Calculated properties

orthorhombic MnTiSb2O8 [Cmmm, orthorhombic] by r2SCAN+U (remark: without LO-TO splitting) → highest Γ-point phonon frequency 779 cm^-1
hexagonal tungsten(VI) oxide [P6/mmm, hexagonal] by r2SCAN (remark: has imaginary modes; without LO-TO splitting) → highest Γ-point phonon frequency 988 cm^-1
triclinic ordered Ge0.1875Si0.8125 [P1, triclinic] by r2SCAN (remark: without LO-TO splitting) → highest Γ-point phonon frequency 507 cm^-1
cubic Mg6HfO8 [Fm-3m, cubic] by r2SCAN (remark: without LO-TO splitting) → highest Γ-point phonon frequency 698 cm^-1
rhombohedral CuMn3O8 [R-3m, rhombohedral] by r2SCAN+U+rVV10 (remark: has imaginary modes; without LO-TO splitting) → highest Γ-point phonon frequency 629 cm^-1
SrGeO3 [Pm-3m] by r2SCAN (remark: without LO-TO splitting) → highest Γ-point phonon frequency 616 cm^-1
orthorhombic MnGaSn2S5 [Cmc21, orthorhombic] by r2SCAN+rVV10 (remark: without LO-TO splitting) → highest Γ-point phonon frequency 378 cm^-1
orthorhombic K2ZnGe2O6 [C2221, orthorhombic] by r2SCAN (remark: without LO-TO splitting) → highest Γ-point phonon frequency 861 cm^-1
cubic Pr2O3 (praseodymium sesquioxide) [Ia-3, cubic] by r2SCAN (remark: without LO-TO splitting) → highest Γ-point phonon frequency 539 cm^-1 [measured: Pr2O3 (P-3m1): highest zone-centre phonon 413 cm⁻¹ (single crystal, Raman spectroscopy)]
CuOsCl6 [C2/m] by r2SCAN+rVV10 (remark: without LO-TO splitting) → highest Γ-point phonon frequency 364 cm^-1
γ-MnO2 [C2/m] by r2SCAN+U (remark: without LO-TO splitting) → highest Γ-point phonon frequency 806 cm^-1 [measured: MnO2 (lambda, delithiated spinel, Fd-3m): highest zone-centre phonon 640 cm⁻¹ (powder, ex situ Raman mapping)]
monoclinic La3CuO6 [P2/m, monoclinic] by r2SCAN (remark: without LO-TO splitting) → highest Γ-point phonon frequency 605 cm^-1
ThRhGa [P-62m] by r2SCAN (remark: without LO-TO splitting) → highest Γ-point phonon frequency 209 cm^-1
monoclinic Sr2CaWO6 [P21/c, monoclinic] by r2SCAN (remark: without LO-TO splitting) → highest Γ-point phonon frequency 816 cm^-1 [measured: highest zone-centre phonon 818 cm⁻¹ (powder, Raman)]
Ba4RhO6 [R-3c] by r2SCAN (remark: without LO-TO splitting) → highest Γ-point phonon frequency 508 cm^-1
orthorhombic BaV2O6 (barium metavanadate) [C222, orthorhombic] by r2SCAN (remark: without LO-TO splitting) → highest Γ-point phonon frequency 1002 cm^-1
orthorhombic Y2Te2Se [Ibam, orthorhombic] by r2SCAN+rVV10 (remark: has imaginary modes; without LO-TO splitting) → highest Γ-point phonon frequency 232 cm^-1
rhombohedral NiMnTi2O6 [R3, rhombohedral] by r2SCAN+U (remark: without LO-TO splitting) → highest Γ-point phonon frequency 695 cm^-1
B2 HfCo by r2SCAN (remark: without LO-TO splitting) → highest Γ-point phonon frequency 181 cm^-1
hexagonal La5Sn3C [P63/mcm, hexagonal] by r2SCAN (remark: has imaginary modes; without LO-TO splitting) → highest Γ-point phonon frequency 438 cm^-1
monoclinic VBr2·2H2O [C2/m, monoclinic] by r2SCAN+U+rVV10 (remark: has imaginary modes; without LO-TO splitting) → highest Γ-point phonon frequency 3617 cm^-1
rhombohedral CdAl4As4S [R3m, rhombohedral] by r2SCAN (remark: without LO-TO splitting) → highest Γ-point phonon frequency 456 cm^-1
triclinic Rb2Cu(H2P2O7)2·2H2O [P-1, triclinic] by r2SCAN (remark: without LO-TO splitting) → highest Γ-point phonon frequency 3597 cm^-1
C4H6FN3Zn [I-42d] by r2SCAN+rVV10 (remark: without LO-TO splitting) → highest Γ-point phonon frequency 3146 cm^-1
orthorhombic CaV2O6 (calcium metavanadate) [C222, orthorhombic] by r2SCAN (remark: has imaginary modes; without LO-TO splitting) → highest Γ-point phonon frequency 983 cm^-1 [measured: CaV2O6 (C2/m): highest zone-centre phonon 958 cm⁻¹ (powder, Raman spectroscopy)]
hexagonal MgRh6As4 [P-6m2, hexagonal] by r2SCAN (remark: without LO-TO splitting) → highest Γ-point phonon frequency 284 cm^-1
C2H5Li2NO6S [Pna21] by r2SCAN+rVV10 (remark: without LO-TO splitting) → highest Γ-point phonon frequency 3392 cm^-1
trigonal ZrSn2O6 [P-31m, trigonal] by r2SCAN (remark: without LO-TO splitting) → highest Γ-point phonon frequency 715 cm^-1
orthorhombic SrAg2SnS4 [I222, orthorhombic] by r2SCAN (remark: without LO-TO splitting) → highest Γ-point phonon frequency 353 cm^-1
AlH2P3O10·2H2O [P2/c] by r2SCAN+rVV10 (remark: without LO-TO splitting) → highest Γ-point phonon frequency 3722 cm^-1
orthorhombic BiCrNbO6 [Cmm2, orthorhombic] by r2SCAN+U (remark: without LO-TO splitting) → highest Γ-point phonon frequency 800 cm^-1
tetragonal Ca3ZnON2 [P4/mmm, tetragonal] by r2SCAN (remark: without LO-TO splitting) → highest Γ-point phonon frequency 698 cm^-1